First-principles data

V5Ir4Pd (P4/mmm) | r2SCAN meta-GGA | volume 13.8 Å³/atom
GaHf2N (P6_3/mmc) | HSE06 hybrid DFT | calculated band gap 0.00 eV
Cu3CaSi2 (C2/m) | r2SCAN meta-GGA | density 5.052 g/cm³ | mean distance to the nearest neighbour 2.465 Å | lattice constant a 14.89 Å | lattice constant b 3.899 Å | lattice constant c 7.120 Å | β of the conventional cell 114.2 °
MoW3S7Te (P3m1) | r2SCAN+D3(BJ) | volume 18.7 Å³/atom
zeta′-SnAu5 | PET-OMAD-S (machine-learned potential) | volume 17.8 Å³/atom; vs measured: volume = 17.88 Å³/atom (diffraction)
SnGa2BaO6 (P4/mmm) | MACE-MPA-0 (machine-learned potential) | volume 12.2 Å³/atom
Sr2MgH6 (P-3m1), +2% uniaxial strain along [11-20], other dimensions held | vdW-DF-cx (remark: doubtful) | mean electron effective mass 0.40 m_e
Fe2NaSb2 (I4/mmm) | AM05 | density of states within about 0.2 eV of the Fermi level 0.493 states/eV per atom | spin polarisation near the Fermi level 8.21 % | largest spin moment on one atom 2.101 μB
Ga2ZnCuAu4 (P4/mmm), on the lattice of Rh4CuZnGa2 | vdW-DF-cx | density of states within about 0.2 eV of the Fermi level 0.214 states/eV per atom
CdBi2S4 (R-3m) | vdW-DF-C09 | hole mass (harmonic mean over directions) 1.562 m_e
CrPd2O6 (C2/m), spins alternating (110) planes | HSE06 hybrid DFT | calculated band gap 1.72 eV
C20H8S2 (P2_1/c), at 3 GPa | rVV10 | calculated smallest direct gap 1.842 eV